According to SCAN, monoclinic GaScO3 (C2/m) has a calculated min. direct gap of 4.061 eV.
According to PBEsol, orthorhombic Ni3Ru (Pmmn) (strained +3.38% in shear between [001] and [100]) has a mean nearest-neighbour distance of 2.459 angstrom, a minimum distance from Ru to its nearest neighbors of 2.471 angstrom and a maximum first-shell bond length around ruthenium of 2.532 angstrom.
According to PBE, Co10BGe6 (P-31m) has a maximum spin magnetic moment on a single atom of 0.640 Bohr magnetons.
At the PBEsol level, orthorhombic LiC (Immm) (ε_biax = +1% in the (010) plane) shows a frequency of the lowest Γ-point optical mode (negative values denote imaginary frequencies) of 278.4 1/cm, an average ε_∞ of 3.387 and a polarization-averaged long-wavelength refractive index of 1.841.
At the r²SCAN level, orthorhombic Pb2Ga2ZrLa (Amm2) shows an average DOS within approximately ±0.2 eV of the Fermi level of 0.578 states/eV per atom.
According to SevenNet-0 (machine-learned potential), PdAu4Cu3Sn4 (C2/m) has an average volume per atom of 19.1 Å³/atom.
According to LDA+U, trigonal H2NiO2 (P-3m1) (ε_biax = +0.75% in the (0001) plane) has an average volume per atom of 7.2 Å³/atom. When unstrained H2NiO2 (P-3m1) is measured, the volume is 7.80 Å³/atom (293 K, diffraction).
At the MACE-MPA-0 (machine-learned potential) level, orthorhombic TaGa (Cmmm) (-3% strain applied along the [010] axis) shows a strain energy of 1.163 meV/atom and an applied uniaxial stress (σ > 0 for tension) of -0.529 GPa.
According to CHGNet 0.3.0 (machine-learned potential), rhombohedral ordered Mg0.2Zn0.8S (R3m) (-3.6% strain applied along the [11-20] axis) has a strain energy of 4.871 meV/atom and an applied uniaxial stress (σ > 0 for tension) of -1.971 GPa.
At the LDA level, cubic V3Ge (Pm-3m) (remark: doubtful) shows an avg. Fermi velocity v_F of 2.183 10⁵ m/s.
At the LDA level, ScTiN2 (Pmmn) (remark: doubtful: it includes the strain energy of another functional's geometry) shows a formation energy per atom of -2.49 eV per atom.
According to PBE, tetragonal HgSnS2 (P4/mmm) has an average DOS within approximately ±0.2 eV of the Fermi level of 0.229 states/eV per atom.
At the PET-OMat-S (machine-learned potential) level, tetragonal InTh2 (I4/mcm) shows an average volume per atom of 30.8 Å³/atom.
At the PBE level, cubic pyrochlore calcium pyrotantalate shows a calculated band-gap energy of 2.38 eV.
At the PBEsol level, Rb2KVF6 (Fm-3m) shows an average volume per atom of 17.3 Å³/atom. In experiments on Rb2KVF6 (Fm-3m), the volume is 17.36 Å³/atom (diffraction).
According to PBEsol, cubic GdBa (Pm-3m) (remark: doubtful) has an average DOS within approximately ±0.2 eV of the Fermi level of 2.712 states/eV per atom and an electron spin polarization in an energy window around E_F of -36.63 %.
At the TPSS level, beta-Si3N4 (P63/m) (started as P63/m) (remark: doubtful: it includes the strain energy of another functional's geometry) shows a relative energy E_rel (reference: P31c structure) of -0.20 meV/atom.
At the revTPSS level, a 2D slab of aurous bromide (AuBr) shows a calculated band-gap energy of 0.41 eV.
According to PBEsol, tetragonal Zn3Mn (P4/mmm) (ε_biax = +1.6% in the (001) plane) has an a-axis lattice constant of 3.858 angstrom, a cell length c of 3.539 angstrom, a theoretical density of 7.916 g/cm^3, a mean nearest-neighbour distance of 2.618 angstrom, a minimum distance from Mn to its nearest neighbors of 2.618 angstrom and a maximum first-shell bond length around manganese of 2.728 angstrom.
According to TPSS, BaTi3O6 (P4/mmm) has an average DOS within approximately ±0.2 eV of the Fermi level of 0.316 states/eV per atom, an electron spin polarization in an energy window around E_F of 53.14 % and a maximum spin magnetic moment on a single atom of 1.513 Bohr magnetons.
According to PBE, AuInTeSe (R3m) (on the lattice of AuBiTeSe) has an average DOS within approximately ±0.2 eV of the Fermi level of 0.597 states/eV per atom and an avg. Fermi velocity v_F of 5.146 10⁵ m/s.
According to PET-OMAD-S (machine-learned potential), trigonal Zn2HgSeTe2 (P3m1) has an average volume per atom of 28.2 Å³/atom.
At the PBE0@PBE level, triclinic sodium orthostannate (Na4SnO4) (P-1) (-1% strain applied along the [001] axis) shows a calculated min. direct gap of 4.395 eV.
According to PBE, trigonal Nb4TaZrN6 (P3m1) (pressurized to 20 GPa) has an average volume per atom of 10.4 Å³/atom.
At the PET-OMAD-S (machine-learned potential) level, B3NPAs (P3m1) shows a B_0 of 177 GPa.
At the PBEsol level, tetragonal Al3NiRhCo (P4mm) shows a theoretical density of 6.904 g/cm^3, a mean nearest-neighbour distance of 2.486 angstrom, an a-axis lattice constant of 2.909 angstrom, a cell length c of 8.569 angstrom and a mean Co-site bond distance (CN = 14) of 2.648 angstrom.
According to PBEsol, cubic strontium monoselenide (SrSe) (Fm-3m) (strained +1.2% in shear between [001] and [110]) (remark: doubtful) has an electron effective mass of 0.36 m₀.
According to HSE06@PBE, monoclinic ordered In0.5Ga1.5O3 (Cm) ((010) in-plane biaxial strain of +1%, no out-of-plane cell relaxation) has a calculated band-gap energy of 3.15 eV. Experiment gives In0.5Ga1.5O3 (alloy) a band gap of 4.55 eV (PLD film).
At the GFN1-xTB (tight binding) level, cubic ordered Si0.5Sn0.5 (F-43m) shows an average volume per atom of 27.4 Å³/atom.
At the PET-OMat-S (machine-learned potential) level, rhombohedral NbBiLi2O6 (R-3) shows an elastic tensor component C44 of 77.75 GPa, a Voigt-Reuss-Hill Poisson ratio ν_VRH of 0.257, a speed of sound (longitudinal, polycrystalline) of 6.052 km s⁻¹, a S-wave velocity of the polycrystalline material of 3.463 km s⁻¹ and a Debye temperature from elastic constants of 504.1 K.
According to AM05, cubic PtLi (Pm-3m) has an elastic tensor component C44 of 76.70 GPa, a Voigt-Reuss-Hill Poisson ratio ν_VRH of 0.303, a speed of sound (longitudinal, polycrystalline) of 3.800 km s⁻¹, a S-wave velocity of the polycrystalline material of 2.019 km s⁻¹ and a Debye temperature from elastic constants of 291.4 K.
According to GFN1-xTB (tight binding), In5AlP4As2 (P3m1) (-2% biaxial strain in the (0001) plane) has a strain energy of 7.697 meV/atom and a half-trace of the in-plane stress tensor (compression negative) of -2.431 GPa.